{"formula": "Co7NiSi16", "sg": "Fm-3m", "xc": "linear response in r2SCAN", "λep": 0.33}
{"formula": "Nb2Ge", "sg": "Pnma", "xc": "linear response in r2SCAN", "λep": 0.27}
{"formula": "Nb3C2H", "sg": "Immm", "xc": "linear response in r2SCAN", "λep": 0.35}
{"formula": "In3S4", "sg": "Fd-3m", "case": "spin-orbit: if heavy", "xc": "linear response in r2SCAN", "λep": 1.47}
{"formula": "Ti3ON", "sg": "Imm2", "case": "spin-orbit: if heavy", "xc": "linear response in r2SCAN", "λep": 0.69}
{"formula": "YB2C2", "sg": "P4/mbm", "case": "spin-orbit: if heavy", "measured": "electron–phonon coupling constant = 0.4 (polycrystal, by McMillan's formula, McMillan formula with Tc = 1.0 K)", "xc": "linear response in r2SCAN", "λep": 0.49}
{"formula": "CaGa2Al2Ti5N10", "sg": "P3m1", "case": "spin-orbit: if heavy", "xc": "linear response in r2SCAN", "λep": 1.03}
{"formula": "ZrB12", "sg": "Fm-3m", "xc": "linear response in r2SCAN", "λep": 0.70}
{"formula": "Zr4Mo4GeSiC6", "sg": "P-6m2", "xc": "linear response in r2SCAN", "λep": 1.85}
{"formula": "cubic ReO3", "xc": "linear response in PBEsol", "λep": 0.19}
{"formula": "Sr2Rh5B4", "sg": "Fmmm", "case": "spin-orbit: if heavy", "xc": "linear response in r2SCAN", "λep": 0.65}
{"formula": "Zr7N6H2", "sg": "R-3m", "xc": "linear response in PBEsol", "λep": 0.54}
{"formula": "Ca2Rh3In", "sg": "R-3m", "case": "spin-orbit: if heavy", "xc": "linear response in r2SCAN", "λep": 0.52}
{"formula": "Mg4BeB7", "sg": "P-6m2", "case": "spin-orbit: if heavy", "xc": "linear response in r2SCAN", "λep": 0.81}
{"formula": "ScBeB2", "sg": "Cmcm", "case": "spin-orbit: if heavy", "xc": "linear response in r2SCAN", "λep": 0.30}
{"formula": "ScNi2Si", "sg": "P6_3/mmc", "xc": "linear response in r2SCAN", "λep": 0.28}
{"formula": "ScS", "sg": "P-6m2", "case": "spin-orbit: if heavy", "measured": "ScS (rocksalt, Fm-3m): electron–phonon coupling constant = 0.61 (ceramic, by McMillan's formula, specific heat with McMillan formula)", "xc": "linear response in r2SCAN", "λep": 0.53}
{"formula": "TiVTc2", "sg": "Fm-3m", "case": "spin-orbit: if heavy", "xc": "linear response in r2SCAN", "λep": 0.40}
{"formula": "C40 TiSi2", "sg": "P6_222", "xc": "linear response in r2SCAN", "λep": 0.34}
{"formula": "Cu7Be6", "sg": "R-3m", "xc": "linear response in PBEsol", "λep": 0.41}
{"formula": "Sc7S8", "sg": "Fm-3m", "case": "spin-orbit: if heavy", "xc": "linear response in r2SCAN", "λep": 0.41}
{"formula": "ordered Zr0.75Ti0.25N", "sg": "P-3m1", "xc": "linear response in r2SCAN", "λep": 0.25}
{"formula": "CaC6", "sg": "R-3m", "measured": "electron–phonon coupling constant = 0.7 (specific heat)", "xc": "linear response in r2SCAN", "λep": 0.85}
{"formula": "Mg3B4O", "sg": "R-3m", "case": "spin-orbit: if heavy", "xc": "linear response in r2SCAN", "λep": 0.67}
{"formula": "LiScTiB6", "sg": "P6mm", "xc": "linear response in r2SCAN", "λep": 0.51}
{"formula": "TiNb2C3", "sg": "C2/m", "xc": "linear response in PBEsol", "λep": 0.58}
{"formula": "Nb2BN", "sg": "Cmcm", "case": "spin-orbit: if heavy", "xc": "linear response in r2SCAN", "λep": 0.58}
{"formula": "LiMo4N5", "sg": "R3m", "xc": "linear response in r2SCAN", "λep": 1.20}
{"formula": "ScTiN2", "sg": "I4_1/amd", "case": "spin-orbit: if heavy", "xc": "linear response in r2SCAN", "λep": 0.57}
{"formula": "In3Se4", "sg": "R-3m", "xc": "linear response in r2SCAN", "λep": 0.71}
{"formula": "ZrTc2", "sg": "P6_3/mmc", "case": "spin-orbit: if heavy", "xc": "linear response in r2SCAN", "λep": 1.19}
{"formula": "La2SiO", "sg": "P4/nmm", "case": "spin-orbit: if heavy", "xc": "linear response in r2SCAN", "λep": 0.35}